Simulation summary

crystal; symmetry; system; functional; result; observed
As7 F48 Ir1 N8 O16; No. 2; -; r2SCAN+rVV10; bulk modulus 21 GPa; -
Na2 O4 Pd3; No. 71; -; r2SCAN+rVV10; "shear modulus 38 GPa; Young's modulus 104 GPa"; -
B4 Co19 Si8; No. 5; anion: Si; r²SCAN; energy of hydrolysis to SiH4 -0.75 eV per H₂O; -
Ga2 Nd4 O9; No. 14; -; r²SCAN; "shear modulus 54 GPa; Young's modulus 140 GPa"; -
perovskite KMgF3; -; -; r2SCAN+rVV10; net moment 0.00 μB/atom; -
Ga1 N1 Y3; No. 221; -; PBEsol; net moment 0.00 μB/atom; -
(130)-oriented ordered Mg0.8Zn0.2Se surface; No. 36; -; r2SCAN+rVV10; surface energy 0.58 J/m2; -
Cr2 K1 La1 O8; No. 14; -; r2SCAN+U; "shear modulus 22 GPa; Young's modulus 56 GPa"; -
CsAuSnS3; C2/m; -; DD-RSH-CAM with spin-orbit coupling; computed band gap 3.30 eV; -
B4 C16 N16 Zn1 Zr1; No. 164; -; r2SCAN+rVV10; "shear modulus 8 GPa; Young's modulus 21 GPa"; -
TiV2O4; Cmmm; -; r2SCAN+rVV10; net moment 0.00 μB/atom; -
Ag2TiTeO6; R3; -; HSE06; "computed least direct gap 2.48 eV; computed band gap with spin-orbit coupling 2.41 eV"; -
(112)-oriented In1 Pt6 Zn1 surface; No. 123; -; r²SCAN; surface energy 1.49 J/m2; -
Si2 Y3; No. 127; -; LDA; computed band gap 0.00 eV; -
Fe3C; P6322; -; r²SCAN; "largest atomic moment 2.31 μB; magnetisation 2.00 T; size of the spin polarisation at Fermi level 45 %; lead of parallel spins over the best other order 27 meV per magnetic atom"; Fe3C (cementite, Pnma): saturation magnetisation 1.24 T
NiAs-type NiTe; -; -; r²SCAN; volume 18.5 Å³/atom; volume 18.15 Å³/atom (diffraction)